Simulation summary

[r²SCAN] Chevrel-phase AgMo₆S₈, (101̄1) surface: specific surface energy = 0.49 J/m²
[r²SCAN] NbGe in Pnma: net magnetization = 0.00 μB per atom
[r²SCAN] Ti₆₃Bi in Fmm2: shear elastic modulus = 48 GPa, E = 128 GPa
[the study of a defect (r2SCAN+rVV10, against HSE06's band edges)] AgIn₃Sb₂Te₂ in P4̄m2, manganese interstitial defect: formation energy of the interstitial with the Fermi level at midgap, referenced to the pure element = 0.51 eV
[r²SCAN] ZnMnAl₄Se₈ in P4̄: theoretical density = 4.14 g/cm³, formation energy ΔEcp relative to the most competing phases = 1 meV atom⁻¹, cohesive energy per atom = 3.81 eV/atom
[DD-r2SCANH with spin-orbit coupling] CuInSnS₄ in P4₃22: calculated electronic band gap = 1.77 eV; vs experiment: CuInSnS4 (alloy, Fd-3m): band gap = 1.58 eV (80 K, photoluminescence)
[DD-RSH-CAM] 8H-silicon carbide: calculated electronic band gap = 2.89 eV; vs experiment: band gap = 2.86 eV (8H, indirect, exciton gap)
[PBEsol] B2 IrAl in Pm-3m: shear elastic modulus = 119 GPa, E = 309 GPa